Simulation summary

At the SevenNet-l3i5 (machine-learned potential) level, Sr2HfTiN4 (space group C2/m) shows a volume of 14 Å³ per atom.

At the PBE level, WZrS₄ (space group P222₁, No. 17) shows a volume of 28 Å³ per atom.

At the PET-OMAD-S (machine-learned potential) level, MgZn₅O₆ (space group P3m1, No. 156) ((0001) plane strained biaxially by +2%) shows a volume of 12 Å³ per atom.

At the r2SCAN level, B2 TiRu (space group Pm3̄m, No. 221) (external pressure of 3 GPa) shows a volume of 14 Å³ per atom. In experiments on TiRu (Pm-3m) at ambient pressure, the volume is 14.47 Å³/atom (diffraction).

According to PET-MAD-S 1.6 (machine-learned potential), Na₄GeCS₆ (space group Cm, No. 8) has a volume of 23 Å³ per atom.

According to r2SCAN, GeSiCSn (space group R3m, No. 160) has a volume of 19 Å³ per atom.

According to vdW-DF-C09, PdNiCu₂Sn₄ (space group P3̄m1, No. 164) has a volume of 19 Å³ per atom.

According to PBE, Ba2ZnS3 (space group P-6) has a volume of 36 Å³ per atom. Experiment gives Ba2ZnS3 (Pnma) a volume of 26.74 Å³/atom (diffraction).

At the SevenNet-0 (machine-learned potential) level, Nb2Mo2CN3 (space group P2/m) (+1% uniaxial strain along [010]) shows a volume of 11 Å³ per atom.

According to PBE+D3(BJ), Cu4SeTe3 (space group P4mm) has a volume of 20 Å³ per atom.

According to optB88-vdW, Mg₅ZnO₆ (space group P31m, No. 157) (external pressure of 15 GPa) has a volume of 10 Å³ per atom.

At the PBE+D3(BJ) level, TaWSe₂Te₂ (space group P3m1, No. 156) shows a volume of 23 Å³ per atom.

According to rSCAN, PbGe3 (space group P3m1) has a volume of 27 Å³ per atom.

According to PBE, HfTi3O8 (space group C2/m) (-1.6% uniaxial strain along [001]) has a volume of 11 Å³ per atom.

According to rev-vdW-DF2, moschelite (HgI) (external pressure of 2 GPa) has a volume of 33 Å³ per atom. In the lab, HgI (I4/mmm) at ambient pressure shows a volume of 34.92 Å³/atom (150 K, diffraction).

According to PBEsol, Sr₂ZrRuO₆ (space group I4/m, No. 87) (uniaxially strained by +1.6% along [001]) has a volume of 13 Å³ per atom.